First-principles data

| Crystal | Space group | System | Functional | Remark | Result | expt. |
|---|---|---|---|---|---|---|
| Al5NAsP2Sb | Cm | - | r2SCAN | - | average nearest-neighbor distance around As (CN = 4) 2.423 angstrom; average nearest-neighbor distance around P (CN = 4) 2.380 angstrom | - |
| NbIrZn | P-6m2 | - | LDA | - | E_f -0.35 eV atom⁻¹ | - |
| FePtO3 | R-3 | - | CHGNet 0.3.0 (machine-learned potential) | not the ground state | mean atomic volume 11.3 Å³/atom | - |
| Cd4HgS5 | I-4m2 | - | PBEsol | - | wavenumber of the lowest-lying optical phonon at the Brillouin zone centre (negative if imaginary) 28.57 cm⁻¹ | - |
| Ti4V4C3N | I4mm | - | MACE-MPA-0 (machine-learned potential) | - | wavenumber of the lowest-lying optical phonon at the Brillouin zone centre (negative if imaginary) 170.3 cm⁻¹ | - |
| ZnSb2S | R3m | - | rVV10 | - | mean atomic volume 28.6 Å³/atom | - |
| Hf3Se4Te2 | C2/m | (100)-plane biaxial strain: -1.5% | optB88-vdW | - | electronic density of states near the Fermi level (within about 0.2 eV) 0.126 states/eV per atom; energy difference ΔE with respect to the unstrained lattice 3.283 meV/atom; average in-plane stress (σ_xx + σ_yy)/2 (tensile > 0) -1.130 GPa | - |
| Fe3Se4 | Fd-3m | - | LDA | not the ground state | electronic density of states near the Fermi level (within about 0.4 eV) 1.411 states/eV per atom; spin polarisation near the Fermi level -16.18 %; largest local spin magnetic moment μ_spin 0.360 Bohr magnetons | Fe3Se4 (monoclinic Cr3S4 type, C2/m): ordered moment 2.89 μB (powder, for Fe, 4.2 K, neutron diffraction) |
| Ti2GeSi2 | Immm | - | PET-OMat-S (machine-learned potential) | - | mean atomic volume 15.5 Å³/atom | - |
| TiNbMo4 | P-3m1 | - | HISS | - | bulk elastic modulus 244 GPa | - |
| ZnAl2Te4 | P-42m | - | HSE06 | - | calculated band gap 2.30 eV | - |
| TiGeO4 | I-4m2 | biaxially strained by -3.6% in the (110) plane, cell otherwise fixed | PBEsol | without LO-TO splitting | highest Γ-point phonon frequency 830 cm⁻¹ | - |
| Lu2Sc4TaO12 | P1 | - | PBEsol | - | E_f -3.38 eV atom⁻¹ | - |
| Sr2Ca4TeSe5 | C2 | - | MS0 | - | mean atomic volume 29.3 Å³/atom | - |
| TiRhPtAl | I-4m2 | - | LDA | - | average v_F 2.710 10⁵ m/s | - |
| InAl2N3 | P-3m1 | ε_[1-100] = +1%, uniaxial | HSE06 | - | calculated band gap 3.76 eV | - |
| LaPtCu4 | F-43m | - | HSE06 | - | electronic density of states near the Fermi level (within about 0.2 eV) 0.476 states/eV per atom; Voigt–Reuss–Hill shear modulus 37.87 GPa; Hill Young's modulus E_H 102.0 GPa; C11 163.8 GPa; C12 85.49 GPa; C44 37.04 GPa | - |
| CsSnTlCl6 | P312 | - | PET-MAD-S 1.6+D3(BJ) (machine-learned potential) | - | mean atomic volume 36.6 Å³/atom | - |
| MgMnSn | P4/nmm | - | optPBE-vdW | - | calculated band gap 0.00 eV | - |
| Rb2PdS2 | Immm | at the lattice parameters of K2PdS2 | PBEsol+SOC | - | calculated E_g (direct) 1.578 eV | - |
| CsRbK2OI2 | I4mm | - | PBEsol | without LO-TO splitting | highest Γ-point phonon frequency 263 cm⁻¹ | - |
| InGa6P7 | R3m | -2% biaxial strain in the (0001) plane | HSE06 | - | mean atomic volume 20.5 Å³/atom | - |
| Na2H2SSe | Pm | - | optB88-vdW | - | effective mass of electrons 0.31 mₑ | - |
| SiO2 | P-3m1 | - | vdW-DF3-opt2 | without LO-TO splitting | highest Γ-point phonon frequency 828 cm⁻¹ | SiO2 (P42/mnm): highest zone-centre phonon 966.2 cm⁻¹ (Raman) |
| Sc2InAl3N6 | Pm | - | PBEsol | - | bulk elastic modulus 223 GPa | - |
| Hf2Mn3Fe | R-3m | ε_[0001] = +2%, uniaxial | SevenNet-l3i5 (machine-learned potential) | without LO-TO splitting | highest Γ-point phonon frequency 270 cm⁻¹ | - |
| V2MoCr | F-43m | - | LDA | - | electronic density of states near the Fermi level (within about 0.2 eV) 0.812 states/eV per atom; average v_F 5.299 10⁵ m/s | - |
| FrRb2I2Br | Cm | - | r2SCAN | - | frequency of the highest optical mode at Γ in the computed cell 94.55 cm⁻¹; excess enthalpy over a mechanical mixture of P-3m1 FrRb2Br3 and P-3m1 FrRb2I3 7.839 meV/atom | - |
| Ba2AuAgAs2 | Amm2 | - | PET-MAD-S 1.6 (machine-learned potential) | - | mean atomic volume 27.6 Å³/atom | - |
| Ca3Zr2TiN6 | C2/m | - | r2SCAN | - | wavenumber of the lowest-lying optical phonon at the Brillouin zone centre (negative if imaginary) -83.32 cm⁻¹ | - |
| NaHClBr | Cm | (100)-plane biaxial strain: -0.75% | r2SCAN | - | mean atomic volume 25.7 Å³/atom | - |
| In3AlP3Sb | Cm | - | HSE06 | - | crystallographic density D_x 4.629 g/cm^3; mean nearest-neighbor separation 2.511 angstrom; cell parameter a 13.92 angstrom; b lattice parameter 4.199 angstrom; lattice parameter c 7.303 angstrom; lattice parameter β (conventional cell) 99.87 degrees | - |